Computed values

Formula & Symmetry & System & Method & Volume [Å³/atom] & experiment \\
\hline
Ag2PbO2 & C2/c & +2.4% biaxial strain in the (010) plane & DFT (r2SCAN) & 18 & unstrained Ag2PbO2 (C2/c): volume = 17.34 Å³/atom (diffraction) \\
BaLi2Te2 & I4/mmm & - & DFT (LDA) & 27 & - \\
ordered In0.2Al0.8Sb & Imm2 & - & DFT (LDA) & 29 & - \\
B2 FeSi & - & - & MS2 & 10 & - \\
CdCu2S2Se2Sn & Fmm2 & - & PET-OMat-S (machine-learned potential) & 23 & - \\
NiPtRu2 & Cmmm & +0.8% biaxial strain in the (100) plane & vdW-DF3-opt2 & 13 & - \\
K2YInO4 & P2/m & - & r²SCAN+D3(BJ) & 15 & - \\
Ag2RhTi & I4/mmm & at 4.5 GPa & MACE-MPA-0 (machine-learned potential) & 16 & - \\
ordered Sc0.25Ga0.25Al0.5N & P3m1 & -0.5% uniaxial strain along [0001] & PET-OMat-S (machine-learned potential) & 12 & - \\
Se2Te & C2/m & -3% biaxial strain in the (100) plane & rev-vdW-DF2 & 31 & - \\
MgPd5 & Cmmm & at 1.5 GPa & PET-OMat-S (machine-learned potential) & 15 & - \\
NiP2Si & C2 & - & DFT (r2SCAN) & 17 & - \\
KNbO3 & R-3 & - & MACE-MPA-0 (machine-learned potential) & 16 & KNbO3 (P4mm): volume = 12.98 Å³/atom (diffraction) \\
Ag2AlBa2 & Immm & - & TM & 29 & - \\
YCoAl5 & P4/mmm & - & OFR2 & 17 & - \\
Ba2BrIO & C2/m & - & SevenNet-l3i5 (machine-learned potential) & 41 & - \\
B19 MoRh & - & - & BEEF-vdW & 15 & - \\
MgNbNi2 & P4/mmm & - & DFT (PBEsol) & 14 & - \\
Mo4TaW3 & Pmmm & -0.75% biaxial strain in the (100) plane & HISS & 16 & - \\
GaO4Ta & Cmmm & - & rSCAN & 11 & - \\
AsPS4Sc6 & C2/m & - & hybrid DFT (HSE06) & 18 & - \\
L12 MnNi3 & Pm-3m & - & DFT (PBEsol) & 11 & volume = 11.60 Å³/atom (diffraction) \\
Hf2Mn6Ta3Zr & Cmmm & - & DFT (r2SCAN) & 15 & - \\
BeTe2Zn & R3m & -1.2% biaxial strain in the (0001) plane & DFT (r2SCAN) & 25 & - \\
MnPt5 & Cmmm & - & HSEsol & 15 & - \\
Ba2HgBiSb & P21/m & - & DFT (PBEsol) & 37 & - \\
open-framework Si (Si24) & Cmcm & +1% biaxial strain in the (010) plane & hybrid DFT (HSE06) & 22 & unstrained Si (Fd-3m): volume = 20.02 Å³/atom (300 K, diffraction) \\
ordered AlAs0.5Sb0.5 & P-4m2 & -1.5% uniaxial strain along [110] & GAM & 27 & - \\
BeMgP4Sn2 & I-42m & - & DFT (PBEsol) & 22 & - \\
Cu2SiS3 & Imm2 & - & DFT (PBEsol) & 17 & - \\
PdRuSi & P4/nmm & - & DFT (r2SCAN) & 15 & - \\
BMo & I41/amd & -0.8% biaxial strain in the (100) plane & OFR2 & 10 & unstrained BMo (I41/amd): volume = 10.23 Å³/atom (diffraction) \\